formula, space group, case, observed, theory, remark, result
ramsdellite manganese(IV) oxide, -, "(100) face, 18.1 Å film", -, LDA, not the ground state, maximum site-projected spin moment 2.356 μ_B
elemental silicon, -, "N_Si defect, 1 in 32", -, PBE, -, lattice parameter a 5.392 Å; mean dopant–neighbour distance over the 4 closest atoms 2.012 Å; relative change in volume per atom -4.104 %
TiO2, Pnma, "(001) surface, 9.0 Å film", "TiO2 (P42/mnm): ionisation energy = 7.36 eV (single crystal, (001) face, photoelectron spectroscopy)", PBE, -, ionization potential (IP) 6.59 eV
ordered Sn₀.₅Si₀.₅O₂, Cmmm, "Sn_Si⁰ defect, 24-atom cell, from the pure elements", -, PBE, -, formation enthalpy 3.42 eV
FeTeS, P21/c, "(001) surface, 8.9 Å film", -, PBE, doubtful, computed E_gap 0.00 eV
NbWMo2S8, Pmm2, "neutral W interstitial, 24-atom cell", -, revTPSS, -, DOS within ~0.4 eV of EF 0.208 states/eV per atom
Zr₃CN₂, P-3m1, "(10-10) face, 8.5 Å film", -, LDA, -, electron work function 3.32 eV
ordered Mg₀.₄Cd₀.₆Se₀.₂Te₀.₈, Cm, "(010) face, 9.2 Å film", -, PBE, -, "computed direct gap Eg,dir 1.799 eV"
Ge2SbAuTe5, P3m1, "Cd substituting for Sb, 1 in 4", -, rev-vdW-DF2, -, DOS within ~0.4 eV of EF 0.495 states/eV per atom
Si₂CGe, R3m, -, -, PBEsol, -, lattice parameter a 3.393 Å; c lattice constant 35.72 Å
ordered In₀.₁₂₅Ga₀.₆₂₅Al₀.₂₅P₀.₇₅Sb₀.₂₅, Fmm2, -, -, PET-OMat-S (machine-learned potential), -, polycrystalline longitudinal sound velocity 5.255 km/s; transverse elastic wave velocity in the polycrystal 3.018 km/s; elastic-constant Debye temperature TD 348.0 K
ilmenite-type zinc metatitanate, -, "Bi_Ti defect, 1 in 8", -, r2SCAN, -, total magnetization of the cell 1 μ_B; maximum site-projected spin moment 0.155 μ_B
NbWS₂Se₂, Pm, -, -, GFN1-xTB (tight binding), -, DOS within ~0.4 eV of EF 0.598 states/eV per atom
SnSSe, P3m1, "ultrathin sheet, 4 layers", -, HSE06@PBE, -, "computed direct gap Eg,dir 1.683 eV"
PtPdAuIn, Pmm2, "(110) face, 9.5 Å film", -, PBE, -, E_surf 0.85 J m⁻²
Zr₂CN, R-3m, -, -, PBEsol, -, DOS within ~0.2 eV of EF 0.251 states/eV per atom; Fermi velocity averaged over the Fermi surface 8.159 10⁵ m/s